tetragonal Cl5RbSn2 (space group I4/mcm), Ga_Sn defect, doped with 25% gallium | HSE | calculated energy gap between occupied and unoccupied states: 1.803 eV | net spin magnetization integrated over the cell: 1 μ_B | maximum site-projected spin moment: 0.411 μ_B
hexagonal Co3Ge2SiTi3 (space group P-62m), Ru_Co defect, doped with 16.7% ruthenium | LDA | N(E) within ~0.4 eV of E_F: 0.772 states/eV per atom | net spin magnetization integrated over the cell: 0.013 μ_B | maximum site-projected spin moment: 0.005 μ_B | spin polarisation of the electronic states near the Fermi level: 0.27 %
1T-tantalum disulphide, two-dimensional crystal, layer count 2 | r2SCAN+D3(BJ) | work function Φ: 5.12 eV [lab value: TaS2 (P-3m1): work function = 5.2 eV]
trigonal CrHfN3Ti (space group P3m1), neutral V_Hf defect, 24-atom supercell | vdW-DF2 (remark: not the ground state; doubtful) | net spin magnetization integrated over the cell: 9.982 μ_B
triclinic Au6HfMg5 (space group P-1) | HSE | N(E) within ~0.4 eV of E_F: 0.309 states/eV per atom
tetragonal BaCoSi(100) slab (space group P4/nmm), thickness t = 9.7 Å | r2SCAN+rVV10 | magnetic moment: 0.09 μ_B/atom
tetragonal As2CoLaNi(100) slab (space group I-4m2), thickness t = 4.1 Å | r²SCAN | magnetic moment: 0.03 μ_B/atom
Ag2SnS2Se (space group Cmc21) | r²SCAN | V/N: 25.6 Å^3/atom
trigonal Se2TaTe2W (space group P3m1), neutral V_Ta defect (next to 3 Se and 3 Te), 36-atom supercell | HISS | N(E) within ~0.4 eV of E_F: 0.260 states/eV per atom
rhombohedral Al3AsGaSb3 (space group R3m) | r²SCAN | V/N: 27.7 Å^3/atom
Sr2CoWO6 (space group I4/m), (100) surface, 5.5 Å film | r2SCAN+rVV10 (remark: not the ground state) | magnetic moment: 0.30 μ_B/atom
I2S2Ti, Sb_S defect (site 1 of 2) in a sheet, 1 out of 12 | vdW-DF-C09 (remark: doubtful) | ionization potential (IP): 5.14 eV
tetragonal Ni5SiZr (space group P4/mmm), Fe_Ni defect (12-fold site), 1 out of 20 | r²SCAN | N(E) within ~0.4 eV of E_F: 0.352 states/eV per atom
rhombohedral BiCu4P10 (space group R3m), Ge_Bi defect, 1 out of 4 | r2SCAN+SOC | N(E) within ~0.4 eV of E_F: 0.129 states/eV per atom
MgPt2Ga (space group I4/mmm), Cd substituting for Mg, 1 in 8 | HSE | substitution energy E_sub: 1.47 eV
rhombohedral AgI3Tl2 (space group R-3), Br_I defect (1-fold site), 1 out of 18 | LDA (remark: doubtful: it includes the strain energy of another functional's geometry) | substitution energy E_sub: -0.25 eV